DFT results

r2SCAN+rVV10 predicts that β-silver iodate has a volume of 14.6 Å³/atom. Experimentally, AgIO3 (Pca21) has a volume of 15.94 Å³/atom (diffraction).